First-principles data

When GeSiN2O in Cm (uniaxial strain ∥ [010]: -1.5%) is calculated with GGA-PBE, the lattice constant a is 5.716 Å, the lattice constant b is 9.062 Å, the lattice constant c is 5.057 Å, the density is 3.670 g/cm³, the mean distance to the nearest neighbour is 1.726 Å and the shortest distance from Ge to its first shell of neighbours is 1.786 Å.

When ordered MnZr0.5Ti0.5O3 in R3 is calculated with LDA (remark: doubtful), the mean electron effective mass is 1.67 electron masses.

When inverse perovskite SnSr3O (uniaxial strain ∥ [110]: -3%) is calculated with PET-MAD-S 1.6 (machine-learned potential), the volume is 27 Å³ per atom.

When InKCs2I6 in Fm-3m (ε_biax = -2.4% in the (001) plane) is calculated with HSE06@PBE, the calculated band gap is 2.2 eV.

We ran GGA-PBEsol on Ru2WNb2Ta in P4mm and found that its density of states within about 0.2 eV of the Fermi level is 0.819 states/eV per atom, its shear modulus (Hill average) is 82.54 GPa, its Young's modulus (Hill average) is 223.9 GPa, its elastic constant C11 is 348.8 GPa, its elastic constant C12 is 238.8 GPa and its elastic constant C13 is 191.2 GPa.

We ran PET-OMat-S (machine-learned potential) on AlScP2 in P3m1 and found that its volume is 24 Å³ per atom.

When Sn3ZnO4 in Pmm2 (Pmm2 order with 35% unlike pairs) is calculated with B3LYP, the calculated band gap is 1.7 eV.

We ran LDA on ordered Sn0.2Si0.8C in I-4m2 (ε_biax = +0.75% in the (001) plane) and found that its calculated band gap is 1.2 eV.

When HfMoS4 in Cmmm is calculated with PET-OMat-S (machine-learned potential) (remark: without LO-TO splitting), the highest zone-center phonon frequency is 413 cm⁻¹.

We ran TPSS on Sn2InAg in P-6m2 (uniaxial strain ∥ [11-20]: -3%) (remark: doubtful) and found that its density of states within about 0.2 eV of the Fermi level is 0.454 states/eV per atom and its energy relative to the unstrained cell is 0.770 meV/atom.

We ran HSE06 on BaSrTi2O6 in Amm2 (+1.2% biaxial strain in the (001) plane) and found that its calculated smallest direct gap is 3.781 eV. Experimentally, BaSrTi2O6 (alloy, Pm-3m) has a smallest direct gap of 3.96 eV (film, optical transmittance).

When PbSiO3 in Pm-3m is calculated with GGA-PBEsol, the density is 9.238 g/cm³, the mean distance to the nearest neighbour is 2.007 Å, the lattice constant a is 3.707 Å and the mean distance from the Si site to its 6 nearest neighbours is 1.853 Å. When PbSiO3 (P2/c) is measured, the density is 6.49 g/cm³ (crystalline).

We ran PBE+SOC on SnNbGe2 in P3m1 and found that its density of states within about 0.2 eV of the Fermi level is 0.729 states/eV per atom and its mean Fermi velocity is 2.821 10⁵ m/s.

We ran r²SCAN on ordered W0.5Mo0.5O3 in Imma (ε_biax = +3% in the (001) plane) (remark: doubtful) and found that its energy relative to the unstrained cell is 33.33 meV/atom.

We ran r²SCAN on rocksalt NdSe in Fm-3m and found that its net magnetic moment is 1.8 μB per atom.

When Al3NAsSb in P3m1 is calculated with r²SCAN, the density is 3.984 g/cm³, the mean distance to the nearest neighbour is 2.228 Å, the lattice constant a is 3.816 Å, the lattice constant c is 9.640 Å and the mean distance from the N site to its 4 nearest neighbours is 2.156 Å.

When ZrS2 in P-3m1 is calculated with GGA-PBEsol, the calculated band gap is 0.6 eV. In the lab, ZrS2 (P-3m1) shows a band gap of 1.68 eV (1T).

We ran MACE-MPA-0 (machine-learned potential) on PbS in P63/mmc and found that its volume is 28 Å³ per atom. When PbS (Fm-3m) is measured, the volume is 26.15 Å³/atom (diffraction).

When ordered W0.75Mo0.25O3 in P4/mmm is calculated with PET-MAD-S 1.6 (machine-learned potential), the bulk modulus is 218 GPa.

When BiTaSe4 in Cmmm is calculated with r2SCAN+SOC, the density of states within about 0.2 eV of the Fermi level is 0.174 states/eV per atom.

We ran r2SCAN+rVV10 on KSb2NbO6 in P4mm (remark: doubtful: it includes the strain energy of another functional's geometry) and found that its formation energy is -1.8 eV per atom.

We ran MACE-MPA-0 (machine-learned potential) on Zn2BaPAs in P3m1 and found that its bulk modulus is 58 GPa.

When ordered Ca3Sn0.5Ge0.5O in P4/mmm (+2.4% (001) biaxial strain, out-of-plane dimension fixed) is calculated with r²SCAN (remark: doubtful: the gap is so narrow that the bands may be crossed or inverted), the calculated smallest direct gap is 0.016 eV.

We ran LAK on Ca3AsSb in Pmm2 and found that its calculated smallest direct gap is 1.310 eV.

We ran GGA-PBEsol on ZrTa2C3 in P21/m (+0.5% uniaxial strain along [001]) and found that its calculated band gap is 0.0 eV.

We ran HSE06@PBE on Zn2SeTe in P3m1 (+3% biaxial strain in the (0001) plane, other dimensions held) and found that its calculated smallest direct gap is 1.274 eV. Experiment gives unstrained ZnSe0.5Te0.5 (alloy, F-43m) a band gap of 2.3 eV.

We ran GGA-PBEsol on low cristobalite (SiO2) and found that its calculated smallest direct gap is 5.551 eV. Experimentally, SiO2 (P42/mnm) has an optical gap of 8.75 eV (single crystal, 290 K, optical absorption threshold).

When tetragonal BiOBr is calculated with RPBE+D3, the volume is 22 Å³ per atom. Measurements on it find a volume of 20.64 Å³/atom (diffraction).

We ran MEAM (force field) on Ni6FeMn in P4/mmm and found that its bulk modulus is 180 GPa.

When ordered ScIn0.5Ga0.5O3 in R3 (ε_biax = -1.5% in the (0001) plane) is calculated with GLLB-SC (remark: doubtful), the hole mass (harmonic mean over directions) is 2.530 m_e.

We ran r²SCAN on a 2D slab of SnGaSbS4 and found that its hole mass (harmonic mean over directions) is 0.375 m_e.

When AlYO3 in R32 is calculated with MACE-MPA-0 (machine-learned potential), the volume is 12 Å³ per atom. In experiments on AlYO3 (P63/mmc), the volume is 12.34 Å³/atom (diffraction).